Computed values

When trigonal Al1 C1 N1 Si1 (P3m1, #156) (-1.2% biaxial strain in the (0001) plane) is calculated with HSE06, the computed VBM–CBM gap is 4.34 eV.
We ran r²SCAN on hexagonal Bi1 S2 Ti1 (P-6m2, #187) and found that its cell volume per atom is 21.9 Å³/atom.
We ran HSE12 on cubic Ga1 Mn1 Rh2 (Fm-3m, #225) and found that its cell volume per atom is 13.9 Å³/atom.
We ran r²SCAN on trigonal Hg4 S2 Se1 Te1 (P3m1, #156) and found that its ρ is 7.638 g/cc, its avg. NN distance rNN is 2.624 Å, its lattice constant a is 4.346 Å, its lattice parameter c is 14.26 Å and its ⟨d⟩ from the Hg site to its 4 NNs is 2.670 Å.
We ran GGA-PBEsol on tetragonal Be2 Ge1 P4 Pb1 (I-4, #82) and found that its wavenumber of the lowest-lying optical phonon at the Brillouin zone centre (negative if imaginary) is 91.98 1/cm.
We ran HSE06 on rhombohedral Cd2 Ni3 Si1 (R-3m, #166) (on the lattice of Mg2Ni3Si) (remark: without LO-TO splitting) and found that its maximum zone-center phonon frequency (no LO-TO splitting) is 405 1/cm.
When Sn3GeO8 (Immm) is calculated with r²SCAN, the lattice constant a is 6.239 Å, the cell length b is 6.609 Å, the lattice parameter c is 6.627 Å, the ρ is 6.767 g/cc and the avg. NN distance rNN is 1.962 Å.
As measured, unstrained ZnS (F-43m) has a highest zone-centre phonon of 276.9 cm⁻¹ (inelastic neutron scattering at room temperature). When wurtzite zinc(II) sulfide (P6_3mc, #186) (+2.25% shear strain between [1-100] and [0001]) is calculated with Stillinger-Weber (force field) (remark: without LO-TO splitting), the maximum zone-center phonon frequency (no LO-TO splitting) is 474 1/cm.
We ran GGA-PBEsol on tetragonal Ru4 Si3 Zr1 (P4/mmm, #123) (on the lattice of ZrRu4Al3) and found that its electron-phonon resistivity at 300 K is 69.8 micro-ohm cm.
We ran GGA-PBEsol on trigonal Ga1 In2 N1 Sb2 (P3m1, #156) and found that its E_form is 0.20 eV atom⁻¹.
We ran PET-OMat-S (machine-learned potential) on tetragonal Ag4 Cu2 Ga1 (I4/mmm, #139) and found that its cell volume per atom is 17.0 Å³/atom.
When In4Se3 (R-3m) is calculated with r²SCAN, the E_form is -0.49 eV atom⁻¹.
When orthorhombic Pd1 Rb2 S2 (Immm, #71) is calculated with PBE0+SOC, the computed VBM–CBM gap is 2.97 eV.
We ran r²SCAN+rVV10 on trigonal C2 Nb2 Ta1 W1 (P3m1, #156) and found that its cell volume per atom is 13.6 Å³/atom.
When trigonal Al2 C4 Mo1 Ti5 (P3m1, #156) is calculated with HSE06, the computed VBM–CBM gap is 0.00 eV.
When tetragonal Ge1 S4 Si1 (I-4, #82) is calculated with GGA-PBEsol, the bulk modulus B is 24 GPa.
We ran HSE06 on tetragonal Cs1 K1 Se1 (P4_2/mmc, #131) (on the lattice of CsKS) (remark: without LO-TO splitting) and found that its maximum zone-center phonon frequency (no LO-TO splitting) is 135 1/cm.
We ran GGA-PBEsol on monoclinic La1 Na1 Se4 Sr2 (P2/m, #10) and found that its cell volume per atom is 28.6 Å³/atom.
We ran r²SCAN+rVV10 on orthorhombic Cd1 Mg1 Se5 Zn3 (Imm2, #44) and found that its cell volume per atom is 24.3 Å³/atom.
When Sr2LaNbO6 (R-3) is calculated with r²SCAN+D3(BJ), the E_form is -3.32 eV atom⁻¹.
We ran HSEsol on hexagonal Ba1 Bi1 Rb1 (P6_3/mmc, #194) and found that its computed direct band gap is 0.467 eV and its directional harmonic mean hole mass ⟨1/mh*⟩⁻¹ is 0.119 mₑ.
When tetragonal Ba4 Pb1 Se4 Te1 (I4/m, #87) (on the lattice of Sr4PbTeSe4) is calculated with r²SCAN+rVV10, the computed VBM–CBM gap is 1.57 eV.
When Sr4Po3S (Pm-3m) is calculated with r²SCAN, the conduction-band effective mass is 0.36 mₑ.
When cubic Gd3 S1 Sc1 (Pm-3m, #221) is calculated with sX-LDA, the computed VBM–CBM gap is 0.00 eV.